Computed values

HSE06 predicts that Sc₅SeS₅ (P1̄) has a calculated band gap of 0.00 eV. r2SCAN50 predicts that K2NiCl5 (I4mm) has a volume of 27.8 Å³/atom. r2SCAN predicts that Y2ScGaN4 (C2/m) has a lattice constant a of 10.75 Å, a lattice constant b of 3.270 Å and a lattice constant c of 5.793 Å. r2SCAN+rVV10 predicts that a manganese substitutional on palladium in ZnCu₆Pd (P6̄m2) (on 1 of 6 sublattice sites) (remark: doubtful: it includes the strain energy of another functional's geometry) has a substitution energy of 0.24 eV. PBEsol gives orthorhombic molybdenum hemicarbide a calculated band gap of 0.00 eV. In experiments on it, the band gap is 0 eV (a metal, no gap). HSE06 predicts that a silicon substitutional on phosphorus (next to 3 Al and 1 In) in Al₃InP₂As₂ (P1) (on 1 of 12 sublattice sites) has a calculated widest gap near the Fermi level of 1.593 eV and a calculated gap between filled and empty levels of 0.000 eV. HSE06 gives Cd substituting for Al (next to 6 Al, 3 Co, 4 Rh and 1 Ru) in RuRh2Co2Al5 (Cm) (1 in 15) a substitution energy of 2.93 eV. r2SCAN+rVV10 predicts that a (100)-oriented Ni₂Ge₃O₈ surface (C2/m) (4.7 Å thick film) (remark: doubtful: it includes the strain energy of another functional's geometry) has a surface energy of 0.85 J/m2. HSE12s predicts that a (010)-oriented strontium titanium oxide surface (P2₁/m) (3.8 Å thick film) has a calculated smallest direct gap of 5.295 eV. Measurements on bulk SrTiO3 (cubic perovskite, Pm-3m) find a smallest direct gap of 3.75 eV. HSE06 predicts that InGaSb2 (Pmc21) (remark: doubtful: it includes the strain energy of another functional's geometry) has an energy of formation of -0.22 eV/atom. HISS predicts that a (010)-oriented CuRh₅Y₆ surface (Cmmm) (21.5 Å thick film) has a density of states within about 0.2 eV of the Fermi level of 0.439 states/eV per atom. r2SCAN gives a (110)-oriented RhTa₅ surface (P4/mmm) (9.2 Å thick film) a mean distance to the nearest neighbour of 2.722 Å, a distance between the film's outermost nuclei of 6.844 Å and a shortest distance between two atoms of 2.584 Å.